Calculated properties

GW (G0W0@PBE) gives ScGaAl2O6 (P-3m1) (+3% uniaxial strain along [0001], other dimensions held) a calculated minimum direct band gap of 5.251 eV.

r2SCAN meta-GGA predicts that W2Ru5Cu (Amm2) has a V/N of 13.8 A^3/atom.

r2SCAN meta-GGA predicts that ScCoTiSi2 (C2/m) has a D(E) averaged from about 0.2 eV below to about 0.2 eV above EF of 0.535 states/eV per atom.

HSE06 hybrid DFT predicts that Ta4IrMg3 (Pmmm) (on the lattice of Ta4IrZn3) has a calculated band gap of 0.00 eV.

PET-OMAD-S+D3(BJ) (machine-learned potential) predicts that Ca2Al2Te5 (P-3m1) (-0.8% biaxial strain in the (0001) plane) has an energy relative to the unstrained structure of 0.796 meV per atom and an average in-plane stress (tensile positive) of -0.518 GPa.

r2SCAN meta-GGA predicts that Ba6SSe3Te2 (C2/m) has a harmonic mean of the directional hole effective masses of 0.520 m_e.

HSE06 hybrid DFT predicts that Fe2Pt7 (Fmmm) has a ΔHf of -0.41 eV per atom.

DFT-LDA predicts that FeCo2Ni2 (R3m) (+1.5% biaxial strain in the (0001) plane) has a magnetic moment per atom of 1.30 Bohr magnetons per atom.

DFT (PBEsol) gives TiFe2In (P4/mmm) an isotropic aggregate VP of 5.915 km/s, a shear sound speed (polycrystalline) of 3.264 km/s and a θD from the mean sound velocity of 454.6 K.

HSE06 hybrid DFT predicts that molybdenum digermanide (P6_222) (+0.75% biaxial strain in the (0001) plane) has a V/N of 15.0 A^3/atom. Experimentally, unstrained MoGe2 (Pnma) has a volume of 15.65 Å³/atom (diffraction).

HSE06 hybrid DFT predicts that LaCu4Sn2 (I4/mcm) has a B0 of 91 GPa.

RPA@r2SCAN gives TiAgCuAl (F-43m) a ΔHf of -0.14 eV per atom.

revTPSS gives SnGeSe4 (C2/m) (remark: doubtful: it includes the strain energy of another functional's geometry) a ΔHf of -0.28 eV per atom.

HSE06 hybrid DFT gives Sr5B3O9F (Cm) a calculated minimum direct band gap of 5.537 eV.

HSE06+BSE gives C2H8FN4O4P (Cc) a binding energy of the lowest zero-momentum exciton of 3.004 eV, an EX (lowest bright state) of 4.808 eV and a refractive index at λ = 589 nm from the Bethe–Salpeter equation of 1.696.

r2SCAN meta-GGA gives Na2CdSiSe4 (I-42m) an electron effective mass m* of 0.22 m_e.

SevenNet-l3i5 (machine-learned potential) predicts that mercury(I) fluoride (F-43m) (remark: doubtful: it includes the strain energy of another functional's geometry) has a ΔHf of -0.89 eV per atom. In the lab, Hg2F2 (I4/mmm) shows a formation enthalpy of -485 kJ/mol (298 K).

DFT-LDA predicts that CdI2-type titanium ditelluride (+1% uniaxial strain along [11-20]) has a D(E) averaged from about 0.2 eV below to about 0.2 eV above EF of 0.483 states/eV per atom, an avg. Fermi velocity vF of 4.538 10⁵ m/s, an energy relative to the unstrained structure of 0.477 meV per atom and a uniaxial stress (tension positive) of 0.801 GPa.

WC predicts that Ti5Cr (Cmmm) (+4.5% shear strain between [001] and [010]) has a D(E) averaged from about 0.2 eV below to about 0.2 eV above EF of 1.296 states/eV per atom.

r2SCAN meta-GGA gives sodium manganese dioxide (P2/c) a magnetic moment per atom of 0.00 Bohr magnetons per atom.

r2SCAN meta-GGA predicts that MnAsSiO (Pmma) (remark: not the ground state; doubtful: it relaxed to a cell whose proportions differ from the given one's by over 8%) has a D(E) averaged from about 0.2 eV below to about 0.2 eV above EF of 0.252 states/eV per atom, a spin polarization ratio near the Fermi energy of 10.42 % and a largest atomic spin magnetic moment of 4.176 Bohr magnetons.

r2SCAN meta-GGA predicts that Cs2CaZn2S4 (C2/m) (-1% uniaxial strain along [010]) has a V/N of 26.6 A^3/atom.

HSE06+BSE gives Cs2NaSbO4 (I-4) a binding energy of the lowest zero-momentum exciton of 1.425 eV, an EX (lowest bright state) of 3.721 eV and a refractive index at λ = 589 nm from the Bethe–Salpeter equation of 1.842.

DFT (PBEsol) predicts that ScHfCoZn (P4mm) (no spin) has a D(E) averaged from about 0.4 eV below to about 0.4 eV above EF of 0.776 states/eV per atom and a total energy with respect to the ferromagnetically initialised solution of 3.92 meV per Co atom.